[RPBE] Al2PAs [No. 216]: electron effective mass = 0.33 m_e
[PBEsol] Ti4N4SO [No. 8], sheared by +3.38% between the [001] and [010] axes: ⟨d_NN⟩ = 1.906 Å, shortest Ti–neighbor distance in the first coordination shell = 1.814 Å, d_max from Ti to its first coordination shell = 1.918 Å
[SevenNet-l3i5 (machine-learned potential)] TaNbO4 [Cmmm] (remark: without LO-TO splitting): top zone-centre optical mode = 614 cm⁻¹
[MACE-MPA-0 (machine-learned potential)] CsPbBrCl2 perovskite [No. 123]: atomic volume = 39.9 Å³/atom
[PBE] FeSe [R-3m]: total magnetic moment per atom = 0.00 Bohr magnetons per atom
[PBE] InAlAsBi [No. 25] (remark: without LO-TO splitting): top zone-centre optical mode = 302 cm⁻¹
[PBEsol] Ni3Cu3Al2 [No. 115], ε_biax = -1% in the (110) plane: atomic volume = 11.2 Å³/atom
[SevenNet-l3i5 (machine-learned potential)] Ge2Ga2S5 [No. 164] (remark: doubtful: it includes the strain energy of another functional's geometry): ΔH_f = -0.35 eV atom⁻¹
[HSE06@PBE] AlBN2 [No. 8], under biaxial strain of +1.6% in the (100) plane, other dimensions fixed: calculated band gap = 4.12 eV
[PET-OMat-S (machine-learned potential)] HfNb2CN2 [P3m1]: lowest optical phonon frequency at Γ (imaginary shown as negative) = 108.4 cm⁻¹
[PET-OMat-S (machine-learned potential)] K5Cl4I [No. 166]: arithmetic mean of the Voigt and Reuss shear moduli = 8.37 GPa, aggregate Young's modulus Y (VRH) = 21.05 GPa, elastic tensor component C11 = 24.73 GPa, elastic tensor component C12 = 7.97 GPa, elastic tensor component C13 = 10.57 GPa, elastic tensor component C33 = 22.43 GPa
[revTPSS] PtNiGeSi [No. 11]: DOS within ~0.2 eV of E_F = 0.363 states/eV per atom
[MACE-MPA-0 (machine-learned potential)] Pb8S3Se5 [No. 47]: total energy with respect to the Pm-ordered phase = 1.891 meV atom⁻¹
[PBE] B2 AlRh, lattice parameters set to MnRh values: bulk elastic modulus = 169 GPa
[PBEsol] MgW [Cmmm], +1.5% biaxial strain in the (001) plane: d_max from Mg to its first coordination shell = 3.394 Å, strain component in the direction normal to (001) = -0.688 %
[PBEsol] Zr2CoCuSn2 [No. 156]: calculated band gap = 0.00 eV
[PBE] alpha-CsCl [No. 221], ε_biax = +1.5% in the (001) plane (remark: without LO-TO splitting): top zone-centre optical mode = 69 cm⁻¹; vs experiment: CsCl (Pm-3m): highest zone-centre phonon 101 cm⁻¹ (film, far-infrared transmission)
[PBEsol] NbGe2 [No. 139]: calculated band gap = 0.00 eV; vs experiment: NbGe2 (P6222): band gap 0 eV (a metal, no gap)
[PET-OMat-S (machine-learned potential)] ScGaN2 [No. 156]: ΔH_f = -1.05 eV atom⁻¹
[PBEsol] Ag2GeO3 [No. 36]: atomic volume = 14.0 Å³/atom
[MS2] CoIn3 [P42/mnm]: DOS within ~0.4 eV of E_F = 0.370 states/eV per atom
[PET-OMat-S+D3(BJ) (machine-learned potential)] Mg5Se4Te [No. 119]: elastic tensor component C44 = 19.04 GPa, Poisson's ratio (Voigt–Reuss–Hill average) = 0.366, aggregate compressional wave velocity V_P = 4.321 km/s, transverse acoustic velocity v_T in polycrystalline form = 1.987 km/s, Debye temperature from elastic constants = 221.7 K
[GFN1-xTB (tight binding)] SnSiGe2 [No. 115], +3.6% strain along [001], no Poisson relaxation: lowest optical phonon frequency at Γ (imaginary shown as negative) = 37.43 cm⁻¹
[r2SCAN] Hg3SSe2 [I-4m2]: lowest optical phonon frequency at Γ (imaginary shown as negative) = 11.69 cm⁻¹